Calculated properties

crystal  space group  system  experiment  theory  remark  result
SbNbO₄  No. 65  -  SbNbO4 (Pna21): volume = 13.47 Å³/atom (diffraction)  DFT (LDA)  -  mean atomic volume 13.0 Å3/atom
MoTaSe₄  No. 8  +2% biaxial strain in the (100) plane  -  PBE+D3(BJ)  -  unit-cell edge length a 12.46 Å; unit-cell parameter b 3.426 Å; c-axis length 5.947 Å; mass density 7.859 g/cm³; mean nearest-neighbour distance 2.564 Å; shortest Se–X distance (X in the first shell) 2.557 Å
AgAs2  Pnnm  -  -  DFT-PBE  -  density of states N(E) averaged over approximately EF ± 0.2 eV 0.262 states/eV per atom
Na₄NCl  No. 187  -  -  DFT-PBE  without LO-TO splitting  top zone-centre optical mode 309 cm^-1
ZnHgSeTe  No. 156  -  -  WC  -  lowest ω_opt(Γ) (< 0 if imaginary) 23.58 cm^-1
PbSiSb₂  No. 156  -  -  DFT-r2SCAN  doubtful: it includes the strain energy of another functional's geometry  ΔEf 0.33 eV atom⁻¹
Sn4GeSi7  Cm  -1% uniaxial strain along [010]  -  DFT (LDA)  -  mean atomic volume 23.7 Å3/atom
B2NAs  P-6m2  -  -  rev-vdW-DF2  -  ΔEf 0.69 eV atom⁻¹
Zn₃Pd₃As₂  No. 25  -  -  DFT-PBEsol  -  density of states N(E) averaged over approximately EF ± 0.2 eV 0.409 states/eV per atom
Bi₂AlGa  No. 156  -  -  DFT-r2SCAN  -  C33 94.88 GPa; C44 20.08 GPa; Poisson's ratio νH in the Hill approximation 0.261; isotropic aggregate VP 3.400 km/s; aggregate shear-wave velocity VS 1.934 km/s; θD^el 201.3 K
CuAu-ordered GaInSb₂  No. 115  -  -  DFT-PBE  -  energy difference ΔE with respect to the P3m1 phase -17.02 meV/atom
MoO3-II  P21/m  -  MoO3 (orthorhombic alpha-MoO3, Pnma): smallest direct gap = 3.2 eV (nanostructure, diffuse reflectance spectroscopy)  HSE06@PBE  -  computed direct band gap 4.362 eV
Fe₃Mn  No. 221  -  -  MEAM (force field)  -  mean atomic volume 11.9 Å3/atom
Ga4PAs2Sb  P3m1  -  -  revPBE+D3(BJ)  -  computed band gap Eg 0.00 eV
magnesium metasilicate ilmenite  -  +1% uniaxial strain along [0001]  unstrained MgSiO3 (enstatite, Pbca): band gap = 8.8 eV (300 K, normal-incidence specular reflectance)  HSE06@PBE  -  computed band gap Eg 7.95 eV
Hg7S5Se2  I-4m2  -  -  PET-MAD-S 1.6+D3(BJ) (machine-learned potential)  without LO-TO splitting  top zone-centre optical mode 255 cm^-1
AlInCdO₄  No. 160  -  -  DFT-PBE  without LO-TO splitting  top zone-centre optical mode 649 cm^-1
Fe₂Mn  No. 12  -  -  DFT-PBE  doubtful: it includes the strain energy of another functional's geometry  ΔEf 0.06 eV atom⁻¹
Al₃Sc₂YN₆  No. 8  -  -  PET-OMat-S+D3(BJ) (machine-learned potential)  -  lowest ω_opt(Γ) (< 0 if imaginary) 71.72 cm^-1
V6GaSi  Pm-3  -  -  DFT-PBE  -  magnetic moment per atom 0.17 μB per atom
natisite-type lithium titanosilicate  -  -0.75% biaxial strain in the (001) plane  -  DFT-PBEsol  -  lowest ω_opt(Γ) (< 0 if imaginary) -30.79 cm^-1; direction-averaged optical dielectric constant 3.578; n_avg (long-wavelength limit, mean over directions) 1.892; refractive index difference ne − no -0.064
Bi₂MnCr  No. 164  -  -  DFT-PBE  -  magnetic moment per atom 1.74 μB per atom
titanium disulphide  No. 164  -1.5% biaxial strain in the (0001) plane  -  LDA (VWN)  -  density of states N(E) averaged over approximately EF ± 0.2 eV 0.228 states/eV per atom; mean magnitude of the group velocity on the Fermi surface 3.949 10⁵ m/s
NbTa₂N₃  No. 174  -3.6% biaxial strain in the (0001) plane, other dimensions held  -  PET-OMat-S (machine-learned potential)  -  elastic strain energy 72.48 meV/atom; average in-plane stress (tensile positive) -29.97 GPa